crystal & symmetry & system & observed & method & remark & result \\
\hline
ThSi2-type barium digermanide & - & - & a = 4.769, c = 14.737 Å & revTPSS & - & lattice parameter along the a axis 4.746 Å; c-axis lattice parameter 14.668 Å \\
silver orthoperiodate (Ag$_{5}$IO$_{6}$) & R$\bar{3}$c, #167 & - & a = 5.937, c = 32.147 Å (diffraction) & optB86b-vdW & - & lattice parameter along the a axis 5.891 Å; c-axis lattice parameter 32.807 Å \\
SrBi$_{2}$O$_{6}$ (strontium bismuth oxide) & P$\bar{3}$1m, #162 & - & - & r2SCAN, corrected for spin-orbit coupling & - & E$_{form}$ -1.39 eV per atom \\
orthorhombic perovskite strontium hafnate & Pnma, #62 & - & SrHfO3 (Pnma): band gap 6.1 eV (film, spectroscopic ellipsometry) & PBEsol & - & calculated energy gap 4.16 eV \\
Th$_{3}$Si$_{2}$ (thorium silicide) & P4/mbm, #127 & - & formation enthalpy -279.6 kJ/mol (298 K) & HSE06, corrected for spin-orbit coupling & - & E$_{form}$ -0.78 eV per atom \\
manganese germanium diphosphide (MnGeP$_{2}$) & I$\bar{4}$2d, #122 & - & - & r2SCAN+rVV10 & - & spin magnetic moment of Mn 3.88 μ_B \\
cubic spinel cadmium indate & - & r²SCAN-relaxed geometry & - & GLLB-SC & - & calculated direct band gap 2.86 eV \\
CdI2-type manganese(II) iodide & - & - & - & r2SCANh & in its own antiferromagnetic order & total magnetic moment per atom 0.00 μB per atom \\
Na$_{7}$Co$_{2}$O$_{6}$ (sodium cobalt oxide) & C2/c, #15 & - & - & RPBE & - & lattice parameter along the a axis 15.155 Å; b lattice parameter 5.924 Å; c-axis lattice parameter 10.721 Å; lattice parameter β 104.63 deg \\
LaCuOSe & P4/nmm & - & - & rev-vdW-DF2 & - & E$_{form}$ -2.11 eV per atom \\
intermetallic Sc$_{2}$Co & I4/mcm, #140 & - & - & BLYP & - & spin magnetic moment of Sc 0.00 μ_B; spin magnetic moment of Co 0.00 μ_B \\
FeSb$_{2}$O$_{4}$ & P4$_{2}$/mbc, #135 & - & - & HSE06+D3 & D3 may have made this false & E$_{form}$ -1.39 eV per atom \\
orthorhombic zinc monoantimonide & - & r²SCAN-relaxed geometry & - & G0W0@r2SCAN & - & calculated direct band gap 0.94 eV \\
CdO & Fm-3m & - & formation enthalpy -258.35 kJ/mol (single crystal, 298 K) & revPBE & - & E$_{form}$ -0.89 eV per atom \\
MgTe$_{2}$O$_{5}$ & Pbcn, #60 & - & volume 14.44 Å³/atom (295 K, diffraction) & HSEsol & - & volume per atom 14.1 Å3/atom \\
alpha-cesium chloride & - & - & CsCl (Pm-3m): highest zone-centre phonon 101 cm⁻¹ (film, far-infrared transmission) & BLYP & without LO-TO splitting & highest phonon wavenumber at q = 0 (without LO–TO splitting) 60 cm⁻¹ \\
rocksalt strontium oxide & - & - & refractive index 1.871 (at 589 nm) & B3LYP & of the electrons alone, at long wavelengths & refractive index (RI) 1.82; linear birefringence 0.000 \\
PbCl2-type barium bromide & - & - & volume 33.90 Å³/atom (diffraction) & optB86b-vdW & - & volume per atom 33.4 Å3/atom \\
calcite-type iron borate & R$\bar{3}$c, #167 & - & - & LAK & - & E$_{form}$ -2.21 eV per atom \\
TlHgCl$_{3}$ (thallium mercury chloride) & Pnma, #62 & - & - & r²SCAN & - & E$_{form}$ -0.97 eV per atom \\
pyrite-type zinc disulfide & - & - & - & MS2 & - & E$_{form}$ -0.40 eV per atom \\
rutile zinc fluoride & P4$_{2}$/mnm, #136 & - & - & B3LYP & - & maximum Gamma-point phonon wavenumber with the LO-TO correction 503 cm⁻¹ \\
SrSn2Se4 & Fdd2 & - & - & r2SCAN+rVV10 & it relaxed far from the starting structure & cohesive energy 3.77 eV per atom \\
zincblende indium phosphide & - & - & formation enthalpy -88.7 kJ/mol (298 K) & LDA & - & E$_{form}$ -0.21 eV per atom \\
skutterudite cobalt triarsenide & - & - & volume 17.26 Å³/atom (diffraction) & BLYP & - & volume per atom 18.8 Å3/atom \\
C15 ZrV$_{2}$ & Fd$\bar{3}$m, #227 & - & - & revPBE+D3 & - & spin magnetic moment of V 0.00 μ_B \\
rocksalt sodium bromide & - & - & shear modulus 11.71 GPa (rock salt, 300 K, Hill average of single-crystal elastic constants, ultrasonic pulse), Young's modulus 30 GPa (polycrystal, 298 K), Poisson's ratio 0.264 (rock salt, 295 K, Hill average of single-crystal constants, ultrasonic pulse), C11 39.7 GPa (cubic, single crystal, 300 K), C12 10.01 GPa (300 K) & HSE06 & - & aggregate shear modulus 12.1 GPa; effective isotropic Young modulus Y 30.3 GPa; Poisson coefficient ν in the isotropic approximation 0.252; elastic constant C$_{11}$ 40.9 GPa; elastic constant C$_{12}$ 10.1 GPa; elastic constant C$_{13}$ 10.1 GPa \\
tetragonal perovskite barium titanate & - & - & formation enthalpy -1659.8 kJ/mol (298 K) & r²SCAN & - & E$_{form}$ -3.37 eV per atom \\
antifluorite Mg2Sn & Fm-3m & - & C44 36.6 GPa (300 K) & PBE & - & elastic constant C$_{33}$ 71.9 GPa; elastic constant C$_{44}$ 31.4 GPa; elastic constant C$_{66}$ 31.4 GPa \\
CsAg5Te3 & P42/mnm & on the r2SCAN+rVV10 structure & - & CAM-B3LYP & - & calculated direct band gap 2.82 eV \\
ferrous sulfate (FeSO$_{4}$) & Pnma, #62 & - & a = 8.704, b = 6.801, c = 4.787 Å (293 K, diffraction, on the paper's own axes) & r2SCAN+U & - & lattice parameter along the a axis 8.752 Å; b lattice parameter 6.800 Å; c-axis lattice parameter 4.808 Å \\
cubic Laves phase HoIr$_{2}$ & - & - & volume 17.60 Å³/atom (diffraction) & vdW-DF2 & - & volume per atom 19.4 Å3/atom \\